DFT results

With r²SCAN, we obtain for Sm2Co5Ga2(0001) (R-3m) a WF of 2.49 eV.
Calculations on NdGaTe2 (Pmc21) with r²SCAN+rVV10 (remark: 4f moments left out) yield a magnetization M of 0.00 μ_B/atom.
Calculations on ScAl3N4 (Amm2) with TASK yield a theoretical band gap of 4.09 eV.
With r²SCAN, we obtain for Pb2HgO2I2 (C2/m) an optical dielectric constant calculated with r2SCAN of 6.45.
With r²SCAN, we obtain for RbNi2S2 (I4/mmm) (remark: the magnetic order is undecided) a maximum atomic magnetic moment μ_max of 1.14 μ_B, a J_s of 0.36 T, an abs(P(E_F)) of 48 % and a magnetic energy difference ΔE = E_other − E_FM (lowest-energy other order) of 1 meV per magnetic atom.
With HSE06, we obtain for Ag8Ga7RhO16 (R-3m) a magnetization M of 0.00 μ_B/atom.
Calculations on La3Mg3Ru2 (C2/m) with r²SCAN+rVV10 yield a bulk modulus K of 47 GPa.
Calculations on Sc2TiO5 (Cmc21) with a fit to the RPA's screening (on r²SCAN's bands) yield a screening parameter μ of 1.39 Å⁻¹.
With r²SCAN+rVV10, we obtain for Y3Pd5 (P-62m) a bulk modulus K of 113 GPa.
With r²SCAN, we obtain for Na6MgTi3Si2O8(PO4)4 (P1) a modulus of elasticity in shear of 58 GPa and a Young modulus of 145 GPa.
With HSE06, we obtain for Sr2Ir3O8 (R-3m) a theoretical band gap of 1.24 eV.
Calculations on farringtonite Mg3(PO4)2 (P21/c) with HSE06 yield a ΔE_f of -2.75 eV atom⁻¹. When Mg3(PO4)2 (P21/c) is measured, the formation enthalpy is -3780 kJ/mol (powder, 298 K, tabulated thermochemical value).